First-principles data

GaBNSb (P-6m2, hexagonal) / vdW-DF-cx (remark: without LO-TO splitting) / top zone-centre optical mode 893 cm⁻¹
Au2AlSn (P-6m2, hexagonal), -2.25% axial strain along [0001] at fixed cross-section / revPBE (remark: without LO-TO splitting) / top zone-centre optical mode 200 cm⁻¹
Ru2Ge3 (I4/mmm, tetragonal) / MACE-MPA-0 (machine-learned potential) (remark: without LO-TO splitting) / top zone-centre optical mode 219 cm⁻¹
Ge2Sb2Se2Te3 (Cm) / MACE-MPA-0 (machine-learned potential) (remark: without LO-TO splitting) / top zone-centre optical mode 166 cm⁻¹
CdZnSSe (P3m1, trigonal), -2.4% axial strain along [0001] at fixed cross-section / PET-OMat-S (machine-learned potential) (remark: without LO-TO splitting) / top zone-centre optical mode 275 cm⁻¹
SrTiO3 (Amm2), +0.8% uniaxial strain along [100] / r2SCAN (remark: without LO-TO splitting) / top zone-centre optical mode 544 cm⁻¹; vs lab value: unstrained SrTiO3 (cubic perovskite, Pm-3m): highest zone-centre phonon 544 cm⁻¹ (single crystal, 300 K, infrared ellipsometry)
hcp La (P63/mmc), -0.8% biaxial strain in the (0001) plane / LDA (remark: without LO-TO splitting) / top zone-centre optical mode 86 cm⁻¹
ferroelectric orthorhombic ZrO2, +3% biaxial strain in (100), no Poisson relaxation / PBE (remark: without LO-TO splitting) / top zone-centre optical mode 654 cm⁻¹; vs lab value: unstrained ZrO2 (monoclinic, P21/c): highest zone-centre phonon 757 cm⁻¹ (highest Raman-active mode, Raman spectroscopy)